DFT results

Q: What does PET-OMAD-S (machine-learned potential) give for zinc-blende indium bismuthide?
A: The volume is 37.9 Å³ per atom.
In the lab, InBi (P4/nmm) shows a volume of 29.88 Å³/atom (diffraction).

Q: What does PET-OMat-S (machine-learned potential) give for CaLa2Ir in R3m?
A: The bulk modulus is 24 GPa.

Q: What does SOGGA give for low-pressure magnesium boron nitride (at 4 GPa)?
A: The volume is 11.9 Å³ per atom.
Measurements on Mg3BN3 (P63/mmc) at ambient pressure find a volume of 12.46 Å³/atom (diffraction).

Task: estimate the GGA-PBEsol result for rhombohedral Pb4SnTe5 in R-3m (remark: without LO-TO splitting).
Answer: highest zone-center phonon 127 cm⁻¹

Task: estimate the GGA-PBEsol result for orthorhombic Al5N3O3 in Pmm2.
Answer: mean electronic relative permittivity 3.633 and long-wavelength refractive index (mean over directions) 1.906

Task: estimate the r²SCAN result for monoclinic AuGeSiP3 in Cm.
Answer: volume 19.8 Å³ per atom

Q: What does r²SCAN give for hexagonal ScCu2Al3 in P6/mmm?
A: The density of states within about 0.2 eV of the Fermi level is 0.263 states/eV per atom.

Task: estimate the HSE result for InAl3PSb3 in R3m.
Answer: lattice constant a 4.317 Å, lattice constant c 42.17 Å, density 4.333 g/cm³, mean distance to the nearest neighbour 2.577 Å, shortest distance from P to its first shell of neighbours 2.365 Å and longest distance from P to its first shell of neighbours 2.615 Å

Task: estimate the AM05+U result for Zn2SeSF2 in P1 (remark: doubtful: it includes the strain energy of another functional's geometry).
Answer: energy of mixing from ZnSeF and ZnSF in the C2 structure 4.763 meV/atom

Q: What does HSE give for Sr2Y2LiAgSe6 in Amm2?
A: The lowest optical phonon at the zone centre (negative if imaginary) is 39.35 cm⁻¹.

Q: What does r²SCAN give for NaTiFeBiO6 in R3?
A: The density of states within about 0.4 eV of the Fermi level is 0.208 states/eV per atom, the spin polarisation near the Fermi level is 98.73 %, the highest zone-centre vibration of the computed cell is 757.9 cm⁻¹ and the largest spin moment on one atom is 3.346 μB.

Q: What does r2SCAN+D3(BJ) give for Sc2AsPSe8 in P1 (remark: doubtful)?
A: The mean electronic relative permittivity is 10.24 and the long-wavelength refractive index (mean over directions) is 3.199.

Q: What does GGA-PBEsol give for trigonal ordered Ga1.75Al0.25NP in P3m1?
A: The elastic constant C44 is 53.11 GPa, the Poisson's ratio (Hill average) is 0.280, the Vickers hardness (empirical estimate) is 8.888 GPa, the longitudinal speed of sound in a polycrystal is 6.402 km/s, the transverse speed of sound in a polycrystal is 3.541 km/s and the elastic Debye temperature is 472.4 K.

Task: estimate the r²SCAN result for rhombohedral NaLu2NbO6 in R3.
Answer: volume 13.1 Å³ per atom

Q: What does GGA-PBEsol give for orthorhombic calcium gallate in Cmcm (at the lattice parameters of CaIn2O4)?
A: The lowest optical phonon at the zone centre (negative if imaginary) is -257.5 cm⁻¹, the mean electronic relative permittivity is 5.190 and the long-wavelength refractive index (mean over directions) is 2.278.
As measured, unstrained CaGa2O4 (phase not stated) has a refractive index of 1.751 (at 589 nm, least principal value).

Q: What does SG4 give for orthorhombic Ca2SrMg in Cmmm?
A: The density of states within about 0.4 eV of the Fermi level is 1.107 states/eV per atom.

Q: What does optB88-vdW give for monoclinic ordered Sr0.75Ca0.25ClBr in Cm?
A: The volume is 31.3 Å³ per atom.

Task: estimate the PBEsol+DMFT result for tetragonal CrFe2ScN in P4/mmm.
Answer: largest lasting moment of a d shell in the paramagnet 1.320 μB and largest instantaneous moment of a d shell 2.308 μB

Q: What does HSE give for monoclinic indium oxyfluoride in P21/c?
A: The computed band gap is 2.64 eV.

Task: estimate the HSE result for monoclinic gallium niobate in C2/m.
Answer: computed band gap 5.21 eV

Task: estimate the MS-B86bl result for tetragonal Zr6IrPd in I4/mmm.
Answer: density of states within about 0.2 eV of the Fermi level 0.884 states/eV per atom

Task: estimate the GGA-PBEsol result for tetragonal PdCu4 in I4/m.
Answer: formation energy -0.06 eV per atom

Q: What does WC give for CsKSe in P4/nmm?
A: The computed band gap is 1.95 eV.

Task: estimate the SevenNet-0 (machine-learned potential) result for TiVGe in I4/mmm.
Answer: formation energy -0.58 eV per atom

Q: What does MACE-MPA-0 (machine-learned potential) give for orthorhombic VRuIrPt in Pmmm (remark: without LO-TO splitting)?
A: The highest zone-center phonon is 196 cm⁻¹.

Q: What does LDA (VWN) give for tetragonal CaPd3B in P4mm?
A: The density of states within about 0.2 eV of the Fermi level is 0.361 states/eV per atom.

Q: What does MACE-MPA-0 (machine-learned potential) give for orthorhombic PbCd2Te3 in Imm2?
A: The lowest optical phonon at the zone centre (negative if imaginary) is 23.41 cm⁻¹.

Q: What does mBEEF give for tetragonal ZrTi2N3 in P4/nmm?
A: The density of states within about 0.4 eV of the Fermi level is 0.382 states/eV per atom.

Task: estimate the optB88-vdW result for PdSn in Cmcm.
Answer: density of states within about 0.2 eV of the Fermi level 0.380 states/eV per atom and mean Fermi velocity 7.507 10⁵ m/s

Task: estimate the HSE result for trigonal SrSnSeO6 in P312.
Answer: bulk modulus 107 GPa

Task: estimate the HSE result for WSi2 in Fmmm.
Answer: density of states within about 0.4 eV of the Fermi level 0.065 states/eV per atom

Task: estimate the r²SCAN result for orthorhombic Zr3P2O3 in Cmcm.
Answer: electron effective mass 0.61 electron masses